{"formula": "Al2Rh", "sg": "P4/mmm, #123", "case": "neutral interstitial Rh (Rh_{i}), supercell size: 24 atoms, chemical potential limit: Al-rich", "xc": "MACE-MPA-0 (machine-learned potential)", "defect formation energy [eV]": -0.11}
{"formula": "ordered Sn0.25Si0.75", "sg": "R3m, #160", "case": "Ga substitutional on Si (Ga_{Si}) (next to 3 Si and 1 Sn), +3% equibiaxial strain in (0001) ∥ cubic {111}, replacing 1 in every 21", "xc": "PBEsol", "lattice constant a [Å]": 4.156, "lattice constant c [Å]": 19.70, "mean distance from the doped site to its 4 nearest neighbours [Å]": 2.547, "change in volume per atom [%]": 0.536}
{"formula": "tetradymite-type Bi2Se2Te", "case": "2D sheet, 3-layer-thick film", "xc": "PBE+D3(BJ)", "electron affinity [eV]": 4.81}
{"formula": "AlB2-type TaB2", "sg": "P6/mmm", "xc": "PBEsol", "lattice constant a [Å]": 3.089, "lattice constant c [Å]": 3.284, "density [g/cm³]": 12.39, "mean distance to the nearest neighbour [Å]": 1.997, "shortest distance between two atoms [Å]": 1.784, "measured": "a = 3.078, c = 3.265 Å (AlB2 type), density = 12.58 g/cm³"}
{"formula": "Sn3PtS7Se", "sg": "R3m", "case": "As substituting for Se, 1 in 4", "xc": "r²SCAN+rVV10", "net spin moment of the cell [μB]": 1, "largest spin moment on one atom [μB]": 0.328}
{"formula": "(010) TiNbGe2 surface", "sg": "Cmmm, #65", "case": "d_slab = 9.4 Å", "xc": "PBEsol", "density of states within about 0.2 eV of the Fermi level [states/eV per atom]": 0.672}
{"formula": "SrAl4", "sg": "I4/mmm", "xc": "rev-vdW-DF2", "density of states within about 0.4 eV of the Fermi level [states/eV per atom]": 0.272}
{"formula": "(100) ordered Ga0.2Al0.8As surface", "sg": "Imm2, #44", "case": "d_slab = 4.0 Å", "xc": "PBEsol", "electron affinity [eV]": 3.75}
{"formula": "GeSi2", "sg": "P-3m1", "case": "(11-20) surface, 3.9 Å film, hydrogen-capped", "xc": "PBEsol", "distance between the film's outermost nuclei other than H [Å]": 1.937, "shortest distance between two atoms other than H [Å]": 2.342}
{"formula": "Zr4C3N", "sg": "Pm-3m, #221", "case": "neutral antisite C on the N sublattice (C_{N}), simulation box of 32 atoms", "xc": "PBEsol", "density of states within about 0.4 eV of the Fermi level [states/eV per atom]": 0.204}
{"formula": "NbFeSb", "sg": "F-43m, #216", "xc": "PBE", "lattice constant a [Å]": 5.953, "measured": "a = 5.949 Å (polycrystal, 95.1% dense, X-ray diffraction)"}
{"formula": "Ga2TeSe", "case": "neutral Ga vacancy (next to 1 Ga and 3 Se) in a sheet, 36-atom cell, from the pure elements", "xc": "PET-OMat-S (machine-learned potential)", "defect formation energy [eV]": 1.85}
{"formula": "NbRu2Al", "sg": "Fm-3m, #225", "case": "Hg substitutional on Al (Hg_{Al}), site fraction 1/8", "xc": "PBEsol", "density of states within about 0.4 eV of the Fermi level [states/eV per atom]": 0.264}
{"formula": "(001) CoCu2 surface", "sg": "I4/mmm, #139", "case": "d_slab = 5.6 Å", "xc": "PBE", "net moment [μB/atom]": 0.55}
{"formula": "LiSbSe2", "case": "2D sheet", "xc": "PBEsol", "lattice constant a [Å]": 3.963, "height between the outermost atoms [Å]": 8.743}
{"formula": "ZnAlGaP2I2", "case": "2D sheet", "xc": "HSEsol", "remark": "doubtful", "electron affinity [eV]": 3.40}